DFT results

Within r²SCAN, the (11-20) surface plane of Nb2Ru (space group P-3m1) (4.5 Å slab) is found to have a workfunction of 4.3 eV.
Within PET-MAD-S 1.6 (machine-learned potential), a neutral Sn-on-Zr antisite in a sheet of ZrSnS4 (36-atom cell, from the pure elements) is found to have a ΔE_f of 4.0 eV.
Within HSE03, the (0001) surface plane of K2Na2HgAs2 (space group R-3m) (9.4 Å slab) (remark: doubtful: it includes the strain energy of another functional's geometry) is found to have a surface energy of 0.1 J m-2.
Within r²SCAN, the (11-20) surface plane of LuTlPo2 (space group R-3m) (4.4 Å slab) is found to have an E_vac − E_CBM of 3.4 eV.
The (100) surface of Pb2FeTaO6 (space group I4/m) (8.4 Å film) was studied in r²SCAN (remark: not the ground state), where its surface energy equals 1.1 J m-2.
The (11-20) surface plane of Ti2Mo3 (space group R-3m) (13.2 Å slab) was studied in r²SCAN, where its workfunction equals 4.6 eV.
Within HSE06, Se substituting for O (Se(O)) (site 2 of 3) in orthorhombic barium metasilicate (1/24 substitution) is found to have a calculated largest E_g near the Fermi energy of 5.266 eV and a calculated gap between the highest occupied and lowest unoccupied levels of 5.266 eV.
Within r²SCAN+rVV10, Ir substituting for Rh (next to 12 Rh) in TaRh7 (space group Fm-3m) (1 in 28) is found to have a DOS within ~0.4 eV of E_F of 0.973 states/eV per atom.
Within r²SCAN, Cd substituting for Cu (Cd(Cu)) in beta-CuCNS (space group P63mc) (1/8 substitution) is found to have an a-axis length of 3.863 Å, a lattice parameter c of 11.05 Å, an avg. dopant–NN distance of 2.253 Å and a relative change in mean atomic volume of 5.477 %.
Within vdW-DF2, a neutral H interstitial in Ba2YAg3Bi4 (space group P-4m2) (30-atom cell) is found to have a DOS within ~0.4 eV of E_F of 0.333 states/eV per atom.
Within PBEsol, Sn4GeC3 (space group Cm) is found to have a calculated electronic band gap of 0.0 eV.
Within r²SCAN+rVV10, the (0001) surface plane of Mg3Zr4 (space group P63/m) (9.9 Å slab) is found to have a DOS within ~0.2 eV of E_F of 1.008 states/eV per atom.
Within PET-OMAD-S (machine-learned potential), a neutral Ga antisite on the Al site (Ga(Al)) in CaGa2Al (space group Pnma) (32-atom host supercell, chemical potentials taken from the elemental phases) is found to have a ΔE_f of -0.1 eV.
Within HSE06, the neutral Xe interstitial (Xe(i)) in Sc2AgSi2 (space group P4/mbm) (30-atom host supercell, chemical potentials taken from the elemental phases) (remark: doubtful: it includes the strain energy of another functional's geometry) is found to have a ΔE_f of 6.6 eV.
The (010) surface of FeAsTe (space group P21/c) (9.1 Å film) was studied in PBEsol, where its workfunction equals 5.0 eV.
Within PBEsol, S substituting for O (S(O)) in LiLa2FeO6 (space group R-3) (1/24 substitution) (remark: not the ground state) is found to have a net μ_spin per cell of 12 μB and a maximum local spin moment of 2.226 μB.
Within TPSS, ordered MgZnSn0.5Si0.5O4 (space group C2/m) (remark: doubtful: it includes the strain energy of another functional's geometry) is found to have a formation energy from the elements of -2.1 eV atom⁻¹.
Within LDA, Ag2ZnGeSe3Te (space group Amm2) (remark: doubtful: it includes the strain energy of another functional's geometry) is found to have a formation energy from the elements of -0.1 eV atom⁻¹.
The (010) surface plane of CeCoC2 (space group Cc) (7.8 Å slab) was studied in HISS, where its calculated electronic band gap equals 0.0 eV.
FeIr2Rh (space group I4/mmm) was studied in HSE03, where its total magnetic moment per atom equals 1.0 μB per atom.
Within r²SCAN+D3(BJ), Bi4Se3S5 (space group Cm) is found to have a hole eff. mass (directional harmonic avg.) of 0.306 m0 and an enthalpy of mixing ΔH_mix from the C2/m end members BiSe2 and BiS2 of 10.50 meV atom⁻¹.
Within HSE06, the (11-20) surface plane of Hf2CSe (space group P63/mmc) (6.8 Å slab) is found to have a workfunction of 3.7 eV.
Within r²SCAN+rVV10+SOC, a sheet of Zr2TiS3Se3 (space group Cm) (2 layers) is found to have an E_vac − E_CBM of 5.5 eV.
Within HSE06+D3, an atomically thin sheet of ordered Hf0.5Zr0.25Ti0.25S2 (space group Pm) (1 monolayer) is found to have an energy of cleavage of 0.3 J m-2.
TiCu2Ag6 (space group Immm) was studied in HSEsol, where its calculated electronic band gap equals 0.0 eV.
KCeSiS4 (space group P21/m) was studied in PBEsol+SOC (remark: doubtful: the moment doesn't fit the electron count, so bands are partly filled on this k-mesh), where its calculated largest E_g near the Fermi energy equals 1.774 eV and its calculated gap between the highest occupied and lowest unoccupied levels equals 0.000 eV. In the lab, it shows an optical gap of 2.68 eV (powder, diffuse reflectance).
CuAl2-type In2Cu (space group I4/mcm) was studied in vdW-DF, where its DOS within ~0.4 eV of E_F equals 0.426 states/eV per atom.
Within HSE06, a neutral Nb antisite on the Pt site (Nb(Pt)) in Nb6WPt (space group I4/mmm) (32-atom host supercell, chemical potentials taken from the elemental phases) (remark: doubtful: it includes the strain energy of another functional's geometry) is found to have a ΔE_f of 0.9 eV.
Within MS-B86bl, a neutral Ti-on-Mo antisite (next to 4 Mo and 4 Ti) in TiNbMo2 (space group F-43m) (32-atom cell) is found to have a DOS within ~0.4 eV of E_F of 1.166 states/eV per atom.
SrInAlTe4 (space group P4/nbm) was studied in HSE12, where its calculated electronic band gap equals 1.7 eV.
The (010) surface of LaRh6In5 (space group Cmmm) (20.4 Å film) was studied in PBEsol, where its DOS within ~0.2 eV of E_F equals 0.488 states/eV per atom.
Pd substituting for Ag (Pd(Ag)) (next to 3 In and 6 Sr) in SrAgIn (space group P31m) (1/9 substitution) was studied in SevenNet-l3i5 (machine-learned potential), where its substitution energy E_sub equals -0.8 eV.